Calculations on tetragonal LiLaIn₆ (space group P4/mmm, #123) (+3% [110] uniaxial strain) with PBEsol yield a lowest optical phonon frequency at Γ (imaginary shown as negative) of 46.13 cm-1. With bond-order (force field), we obtain for orthorhombic Cd₃Se₂Te (space group Cmc2₁, #36) (-2.4% [100] uniaxial strain) a ΔE vs. the undeformed cell of 1.758 meV/atom and an applied uniaxial stress (σ > 0 for tension) of -0.955 GPa. With PBEsol, we obtain for orthorhombic calcium carbonate (space group Pnma, #62) (lattice fixed to that of PbCO₃) an average nearest-neighbor distance ⟨d_NN⟩ of 1.527 Å and a mean distance d_avg of the 12 nearest atoms from the Ca site of 2.790 Å. With MACE-MPA-0 (machine-learned potential), we obtain for rhombohedral LaSbRu₂O₆ (space group R3, #146) an atomic volume of 13 Å³ per atom. Calculations on tetragonal hafnium diselenide (space group I-42d, #122) with HSE06@PBE yield a calculated minimum direct band gap of 3.220 eV. In experiments on HfSe2 (1T, P-3m1), the smallest direct gap is 2.02 eV (reflectivity). With PBE, we obtain for orthorhombic CaMnSnO₄ (space group Imma, #74) (+3% [100] uniaxial strain) an atomic volume of 14 Å³ per atom. With PBEsol, we obtain for cubic Mg₄TiN₄ (space group P-43m, #215) (lattice fixed to that of Mg₄ZrN₄) an average nearest-neighbor distance ⟨d_NN⟩ of 2.109 Å and a mean distance d_avg of the 4 nearest atoms from the Ti site of 2.079 Å. With GW (G0W0@PBE), we obtain for trigonal HfSSe (space group P3m1, #156) (+0.5% biaxial strain parallel to (0001)) a calculated energy gap of 1.4 eV. Calculations on monoclinic SrAl₆HfO₁₂ (space group C2, #5) (+1.5% biaxial strain parallel to (001)) with PBE yield a unit-cell parameter a of 10.52 Å, a lattice parameter b of 9.269 Å, a c-axis length of 5.892 Å, a ρ_calc of 3.943 g/cm^3, an average nearest-neighbor distance ⟨d_NN⟩ of 1.813 Å and a minimum first-shell distance around O of 1.706 Å. With PBEsol, we obtain for SiGe3 (space group P3m1) (+1% biaxial strain in the (0001) plane) a relative change in the (0001) interplanar spacing of -0.343 %. With WC, we obtain for trigonal In₂GaSb₃ (space group P3m1, #156) an average DOS within approximately ±0.2 eV of the Fermi level of 0.039 states/eV per atom. With LDA, we obtain for rhombohedral ZnCdGaAl₃O₈ (space group R3m, #160) (+0.75% biaxial strain parallel to (0001)) an average electron effective mass of 0.30 m₀. Calculations on orthorhombic ordered Ge₀.₂₅Si₀.₇₅O₂ (space group Pmmm, #47) (+1.6% biaxial strain parallel to (001)) with PBEsol yield a calculated energy gap of 3.5 eV. Calculations on tetragonal zirconium silicon telluride (space group P4/nmm, #129) (uniaxial [110] strain of -3%, laterally clamped) with HSE06 yield a calculated energy gap of 0.0 eV. With PBEsol, we obtain for an isolated sheet of ordered W₀.₅Mo₀.₅S₂ (uniaxial strain ε_xx = -2%, x ∥ shortest lattice vector) a calculated energy gap of 1.8 eV. With PBEsol, we obtain for L10 PtFe (remark: not the ground state; doubtful: the run may have ended in a false, metastable or unconverged electronic or spin state) an average DOS within approximately ±0.4 eV of the Fermi level of 1.158 states/eV per atom and a maximum site-projected spin moment of 2.781 μ_B. In experiments on it, the ordered moment is 2.8 μB (for Fe, by neutron diffraction, on a bulk sample).